crystal, space group, case, method, mean atomic volume [Å3/atom], observed
CuAgHgSnSe2Te2, C2, -, PET-OMat-S (machine-learned potential), 30, -
ordered Sn1.5Si1.5C, P3m1, -, AM05, 18, -
ordered In0.5Ga0.5S0.5Te0.5, Pm, -, DFT (LDA), 25, -
NaIn3P2Te2, P-4m2, -, DFT-r2SCAN, 31, -
ZrAuZn2 intermetallic, Fm-3m, -, rSCAN, 16, -
VCo3 intermetallic, Pm-3m, -, WC, 10, VCo3 (P6/mmm): volume = 11.21 Å³/atom (diffraction)
Mg2Cd3Te5, R3m, -2% biaxial strain in the (10-10) plane, DFT-r2SCAN, 34, -
BaCuSn intermetallic, P4/nmm, -, DFT-HSE06, 29, -
AlLaZnIn2 intermetallic, I-4m2, -, PBEsol+D3(BJ), 22, -
B1 PbTe, -, +0.75% uniaxial strain along [110], r2SCAN+SOC, 35, "unstrained PbTe (Fm-3m): volume = 33.61 Å³/atom (298 K, diffraction)"
TaSe2, P-6m2, -2% biaxial strain in the (0001) plane, rVV10, 22, unstrained TaSe2 (P63/mmc): volume = 21.75 Å³/atom (diffraction)
HfVSe3Te, P3m1, -, rVV10, 25, -
anatase TiO2, I41/amd, +1% biaxial strain in the (100) plane, rigid-ion Morse (force field), 12, unstrained TiO2 (I41/amd): volume = 11.17 Å³/atom (diffraction)
Ta4W intermetallic, R-3m, -, DFT-PBEsol, 17, -
BaRh2GeAs, I4mm, -1.5% biaxial strain in the (001) plane, DFT-HSE06, 21, -
CsOsF6 (cesium osmium fluoride), R-3, -, GAM, 19, -
FrBiBr6 (francium bismuth bromide), R-3, -, DFT-r2SCAN, 38, -
B1 ZnO, -, -, PBEsol+D4, 10, ZnO (P63mc): volume = 11.80 Å³/atom (diffraction)
SrVF6 (strontium vanadium fluoride), R-3m, -, revPBE0, 13, -
PbO, I4/m, -, mBEEF, 25, "PbO (P4/nmm): volume = 19.67 Å³/atom (182 K, diffraction)"
Ta6O (tantalum oxide), C2/m, -1.2% biaxial strain in the (001) plane, DFT-PBEsol, 16, -
MgPt2Ga, P4/mmm, -, DFT-HSE06, 15, -
CuSnO3 (copper tin oxide), Pnma, -, DFT-HSE06, 11, -
PbSnSe2 (lead tin selenide), P4/mmm, +1.6% biaxial strain in the (001) plane, DFT-PBEsol, 28, -
ZnGa2SnN4 (zinc gallium tin nitride), I-42m, -, DFT-r2SCAN, 12, -
ZrPdGe (zirconium palladium germanide), P-6m2, -, SCAN, 17, -
HfNb3AuIn intermetallic, P1, -, PET-MAD-S 1.6 (machine-learned potential), 19, -
ordered In2Se2.5S0.5, Cm, -1.2% uniaxial strain along [010], PET-OMat-S+D3(BJ) (machine-learned potential), 25, -
Pt2CoAl3 intermetallic, P4/mmm, -, DFT-r2SCAN, 13, -
reidite (ZrSiO4), I41/a, at 15 GPa, DFT-PBEsol, 9, ZrSiO4 (I41/a) at ambient pressure: volume = 10.09 Å³/atom (diffraction)
LiGaSeS, I212121, -1.5% biaxial strain in the (001) plane, HSEsol, 21, -
Sc2S (scandium sulfide), P-3m1, +1.2% uniaxial strain along [1-100], PET-MAD-S 1.6 (machine-learned potential), 21, -